Calculated properties

MACE-MPA-0 (machine-learned potential) gives Hf3Si3N8 (P-6, hexagonal) a volume of 13 Å³/atom.
r2SCAN predicts that Li3CrF6 (P-4n2) has a net magnetic moment of 0.3 μB/atom.
PET-MAD-S 1.6 (machine-learned potential) gives LuAlO3 (R3c, rhombohedral) (biaxial ε∥ = +0.8%, (0001) plane) an energy relative to the unstrained cell of 1.936 meV/atom and a mean in-plane stress, positive in tension of 3.847 GPa.
PET-OMat-S (machine-learned potential) gives FeCo2Pt4 (R-3m, rhombohedral) (remark: without LO-TO splitting) a highest zone-center phonon frequency of 245 cm-1.
r2SCAN predicts that HgZn3S4 (P3m1) (-0.75% biaxial strain in the (0001) plane) has a calculated smallest direct gap of 1.081 eV.
PET-OMat-S (machine-learned potential) gives chalcopyrite LiInTe2 a volume of 34 Å³/atom.
PBE+D3(BJ) gives SnMoTe4 (P21/m, monoclinic) (under 1 GPa pressure) a lattice constant a of 6.692 Å, a lattice constant b of 3.697 Å, a lattice constant c of 12.96 Å, a density of 7.644 g/cm³, a mean distance to the nearest neighbour of 2.818 Å and a shortest distance from Sn to its first shell of neighbours of 2.884 Å.
PET-MAD-S 1.6 (machine-learned potential) predicts that HfTeSe (P3m1, trigonal) (remark: doubtful: it includes the strain energy of another functional's geometry) has a formation energy of -1.3 eV/atom.
r2SCAN predicts that Ni2AuSn (Fm-3m, cubic) has a density of states within about 0.4 eV of the Fermi level of 0.509 states/eV per atom.
PET-OMat-S (machine-learned potential) gives MgZn2SSe2 (P-3m1, trigonal) (remark: without LO-TO splitting) a highest zone-center phonon frequency of 285 cm-1.
rigid-ion Morse (force field) predicts that α-LiAlO2 (R-3m, rhombohedral) has a shear modulus (Hill average) of 106.5 GPa, a Young's modulus (Hill average) of 268.6 GPa, an elastic constant C11 of 425.2 GPa, an elastic constant C12 of 146.6 GPa, an elastic constant C13 of 81.37 GPa and an elastic constant C33 of 273.9 GPa.
PBE gives GeSi2N4 (Pm) (-1.6% biaxial strain in the (100) plane) a mean electron effective mass of 0.41 m_e.
LDA gives Cu2AlGaO4 (P-3m1, trigonal) a volume of 10 Å³/atom.
LAK gives Si3Ge2Sn (P3m1, trigonal) (biaxial ε∥ = -2.4%, (10-10) plane) a density of states within about 0.2 eV of the Fermi level of 0.049 states/eV per atom.
PBEsol gives Ta2NbN3 (P-6, hexagonal) a lattice constant a of 5.188 Å, a lattice constant c of 2.896 Å, a density of 12.22 g/cm³ and a mean distance to the nearest neighbour of 2.074 Å.
revTPSS predicts that hexagonal FeSe (biaxial ε∥ = +1.5%, (0001) plane) has a density of states within about 0.2 eV of the Fermi level of 0.956 states/eV per atom, a mean Fermi velocity of 3.277 10⁵ m/s, a spin polarisation near the Fermi level of -41.15 % and a largest spin moment on one atom of 2.524 μB.
vdW-DF-C09 gives CdZnSe2 (R3m) (remark: without LO-TO splitting) a highest zone-center phonon frequency of 214 cm-1.
PBE0@PBE gives WMo3S3Te5 (Pm, monoclinic) (under 4 GPa pressure) a calculated band gap of 1.5 eV.
PBE gives CoNiSi4 (C2/m) a formation energy of -0.4 eV/atom.
PBE gives NbWSi4 (Amm2) (+1.2% biaxial strain in the (010) plane) (remark: doubtful) an energy relative to the unstrained cell of 3.965 meV/atom.
PBE predicts that Li2NiW2O8 (P-1) (-1.5% biaxial strain in the (010) plane, other dimensions held) has a largest spin moment on one atom of 1.619 μB. Experimentally, unstrained Li2NiW2O8 (triclinic, P-1) has an ordered moment of 1.8 μB (for Ni, 1.5 K, neutron powder diffraction).
r2SCANh predicts that Y2Al3B3N8 (Pm, monoclinic) (fixed In2Al3B3N8 cell) has a calculated band gap of 2.4 eV.
PBEsol predicts that SnSiO4 (Cmmm) has a lowest optical phonon at the zone centre (negative if imaginary) of 135.0 cm⁻¹, a mean electronic relative permittivity of 4.078 and a long-wavelength refractive index (mean over directions) of 2.019.
MACE-MPA-0 (machine-learned potential) predicts that H2TaNbO6 (R3) has a formation energy of -2.1 eV/atom.
r2SCAN gives IrAuZn2Ge2 (R3m, rhombohedral) a density of states within about 0.2 eV of the Fermi level of 0.386 states/eV per atom.
RPBE predicts that ZrO2 (P42/nmc, tetragonal) (under uniaxial strain of +1.2% in the [001] direction) has a volume of 12 Å³/atom. Experiment gives unstrained ZrO2 (P42/nmc) a volume of 11.16 Å³/atom (diffraction).
r2SCAN+rVV10 gives a two-dimensional (2D) nanosheet of Hf2ZrS2Se4 (remark: doubtful) an electron affinity of 5.0 eV.
PBEsol predicts that zinc-blende WC has a density of states within about 0.2 eV of the Fermi level of 0.484 states/eV per atom and a mean Fermi velocity of 4.698 10⁵ m/s.
rev-vdW-DF2 predicts that Ge4OS3 (Pm, monoclinic) (under uniaxial strain of -1.6% in the [010] direction) has a volume of 20 Å³/atom.
SevenNet-0 (machine-learned potential) gives GeSi2 (Cm, monoclinic) (under 4 GPa pressure) a volume of 21 Å³/atom.
HSE06@PBE gives Bi2O2Se (I4/mmm) (-1.6% biaxial strain in the (001) plane) a calculated smallest direct gap of 2.273 eV.
PBE gives zinc-blende GaAs (F-43m, cubic) (biaxial ε∥ = -1.2%, (110) plane) (remark: doubtful: the gap is so narrow that the bands may be inverted) a mean electron effective mass of 0.02 m_e. As measured, unstrained GaAs (zinc blende, F-43m) has an electron mass of 0.067 m_e (0 K).